1. tetragonal NbYO4 (I41/a), (001) in-plane biaxial strain of +2.4%: r2SCAN-L volume 12.8 Å3/atom [experiment: unstrained NbYO4 (C2/c): volume = 12.22 Å³/atom (diffraction)]
2. intermetallic Ti4NiCu3 (P4mm): DFT (PBEsol) volume 13.6 Å3/atom
3. Ru3Ti2Al (P-3m1): DFT (PBEsol) volume 13.8 Å3/atom
4. intermetallic NbMo7 (P4/mmm): r2SCAN+D3(BJ)+SOC volume 15.7 Å3/atom
5. Ga4HgZnAg2La2 (C222): DFT-LDA volume 19.9 Å3/atom
6. Ti2MoAlN2 (Imm2), at 12 GPa: r2SCAN+SOC volume 11.3 Å3/atom
7. orthorhombic NiGe: PET-OMAD-S (machine-learned potential) volume 13.1 Å3/atom [experiment: volume = 13.40 Å³/atom (diffraction)]
8. SrCa3Ag6Al2 (R3m): N12 volume 21.9 Å3/atom
9. Ca2AuBi (Fm-3m): r2SCANh volume 27.2 Å3/atom
10. TiSiO4 (I-4): DFT (PBEsol) volume 20.6 Å3/atom
11. K3TlBr4 (Pm-3m): PET-OMAD-S (machine-learned potential) volume 35.1 Å3/atom
12. BaGa4Zn3 (P4/mmm): r2SCAN+SOC volume 20.2 Å3/atom
13. Ag3NO3S (R3c): DFT (r2SCAN) volume 14.2 Å3/atom [experiment: Ag3NO3S (P213): volume = 15.58 Å³/atom (diffraction)]
14. TiSnGe2Te2 (P4mm): DFT (r2SCAN) volume 22.8 Å3/atom
15. ScSi2 (Cmcm): CHGNet 0.3.0 (machine-learned potential) (remark: doubtful: it relaxed to a cell whose proportions differ from the given one's by over 8%) volume 17.3 Å3/atom [experiment: ScSi2 (P6/mmm): volume = 15.02 Å³/atom (diffraction)]
16. LaNiAs (P63/mmc): DFT-LDA volume 19.4 Å3/atom
17. B2 AlCo, (111) in-plane biaxial strain of +1%: MS2 volume 11.5 Å3/atom
18. pyroxene-type GaBiO3, ε_[001] = +1.2%, uniaxial: r2SCAN+D4 volume 13.8 Å3/atom
19. CsTiO6Cl (P312), +2.4% biaxial strain in the (0001) plane: r2SCAN+D3(BJ)-ATM volume 15.8 Å3/atom
20. Ni2SnSb (nickel tin antimonide) (R-3m): MACE-MPA-0 (machine-learned potential) volume 18.2 Å3/atom
21. intermetallic IrCu (P4/nmm): optB86b-vdW volume 13.2 Å3/atom
22. BaTi2O5 (barium titanium oxide) (C2): optPBE-vdW volume 13.1 Å3/atom [experiment: volume = 12.70 Å³/atom (293 K, diffraction)]
23. Al5As3Sb2 (Imm2), (001) in-plane biaxial strain of +1%: PET-MAD-S 1.6 (machine-learned potential) volume 25.7 Å3/atom
24. Sr2SnS4 (strontium tin sulfide) (Ama2): MACE-MPA-0 (machine-learned potential) volume 27.6 Å3/atom [experiment: volume = 26.61 Å³/atom (diffraction)]